Computed values

rVV10 run on pilsenite (Bi₄Te₃), at a pressure of 1.5 GPa (remark: without LO-TO splitting) finished: highest Γ-point phonon frequency = 130 1/cm [experiment: Bi4Te3 (R-3m): highest zone-centre phonon = 132.2 cm⁻¹ (film, 50 nm, Raman)]
DFT (r2SCAN) run on RbNbO3 (R3m), on the lattice of KNbO3 (remark: without LO-TO splitting) finished: highest Γ-point phonon frequency = 580 1/cm
DFT (r2SCAN) run on CsKH2Br4 (I422) (remark: doubtful: two programs disagree under PBEsol; without LO-TO splitting) finished: highest Γ-point phonon frequency = 867 1/cm
DFT (r2SCAN) run on triclinic GaAsSSe₃ (P1, triclinic) (remark: without LO-TO splitting) finished: highest Γ-point phonon frequency = 383 1/cm
hybrid DFT (HSE06) run on tetragonal Ti₄ZrRh (P4/mmm, tetragonal) (remark: without LO-TO splitting) finished: highest Γ-point phonon frequency = 333 1/cm
DFT-PBEsol run on trigonal Cd₂Zn₄Se₃Te₃ (P3m1, trigonal) (remark: without LO-TO splitting) finished: highest Γ-point phonon frequency = 222 1/cm
DFT (LDA) run on AlB2-type YSi₂, uniaxial strain ε = -0.8% along [0001] (remark: without LO-TO splitting) finished: highest Γ-point phonon frequency = 422 1/cm
Stillinger-Weber (force field) run on trigonal CdHgZn₂Se₄ (P3m1, trigonal), sheared by +2.25% between the [11-20] and [1-100] axes (remark: without LO-TO splitting) finished: highest Γ-point phonon frequency = 322 1/cm
DFT-PBEsol run on CsCl-type RhIn (Pm-3m, cubic), +0.8% biaxial strain parallel to (110) (remark: without LO-TO splitting) finished: highest Γ-point phonon frequency = 183 1/cm
PET-OMAD-S (machine-learned potential) run on monoclinic AuAgS₄ (P2/c, monoclinic) (remark: without LO-TO splitting) finished: highest Γ-point phonon frequency = 458 1/cm
PBEsol+D3 run on cadmoselite (CdSe), +2% biaxial strain parallel to (10-10) (remark: without LO-TO splitting) finished: highest Γ-point phonon frequency = 189 1/cm
DFT-PBEsol run on orthorhombic Ti₃Ge₄Si₂ (C222, orthorhombic) (remark: without LO-TO splitting) finished: highest Γ-point phonon frequency = 357 1/cm